First-principles data

[optPBE-vdW] anti-CdCl2-type yttrium hypocarbide: volume = 23.0 Å³/atom; vs experimental value: volume = 22.71 Å³/atom (diffraction)
[PBEsol+D3(BJ)] MgAu₂ZnAl (P3m1): volume = 17.2 Å³/atom
[HISS+SOC] Ti₂NbPt (Fm-3m): volume = 15.7 Å³/atom
[r²SCAN] CsCl-type potassium hydride (Pm-3m) (remark: doubtful): volume = 19.1 Å³/atom; vs experimental value: KH (Fm-3m): volume = 23.15 Å³/atom (diffraction)
[r²SCAN] LuGaAl₂O₆ (R3m): volume = 10.5 Å³/atom
[vdW-DF3-opt1] Ga₂TeS (P6₃mc), at a pressure of 4 GPa: volume = 23.3 Å³/atom
[r²SCAN] La2ZrN3 (P-3m1): volume = 15.8 Å³/atom
[HSE06] CsLiS (P4/nmm): volume = 26.3 Å³/atom
[r²SCAN] Cs₂LiYI₆ (Fm-3m): volume = 43.3 Å³/atom
[r²SCAN] Zn₃PI₃ (Pm): volume = 30.0 Å³/atom
[HSE03] MgHgZn₂Se₄ (P3m1): volume = 25.6 Å³/atom
[rSCAN] YRhTe (F-43m): volume = 22.9 Å³/atom
[optB86b-vdW] laitakarite (Bi₄Se₂S), at a pressure of 4.5 GPa: volume = 27.3 Å³/atom
[PET-MAD-S 1.6 (machine-learned potential)] HfTaMo₄ (Cmmm): volume = 16.9 Å³/atom
[vdW-DF3-opt1] CsInTe2 (I-4m2): volume = 38.7 Å³/atom; vs experimental value: CsInTe2 (C2/c): volume = 42.56 Å³/atom (293 K, diffraction)
[TM] BaAl2Cd2 (I4/mmm): volume = 25.0 Å³/atom
[r²SCAN] Sr₂SnO₄ (distrontium stannate) (P2₁/m), at a pressure of 4 GPa: volume = 16.6 Å³/atom
[r²SCAN] Cd₅Se₄Te (R3m): volume = 30.1 Å³/atom
[N12] Sc3IrGa2Al3 (P-62m): volume = 17.1 Å³/atom
[PET-MAD-S 1.6+D3(BJ) (machine-learned potential)] Sc₂H₂ClBr₃ (P3m1): volume = 18.5 Å³/atom
[LDA] Li3Sb (Fm-3m): volume = 16.4 Å³/atom; vs experimental value: volume = 17.75 Å³/atom (diffraction)
[HSE06] Ru₂Rh₄In₅Ga (I4mm), uniaxial strain ε = +2% along [110]: volume = 15.9 Å³/atom
[AM05] Na₂CdPbS₂Se₂ (Fmm2): volume = 29.6 Å³/atom
[vdW-DF] BaMg₂AgIn (I4mm): volume = 30.1 Å³/atom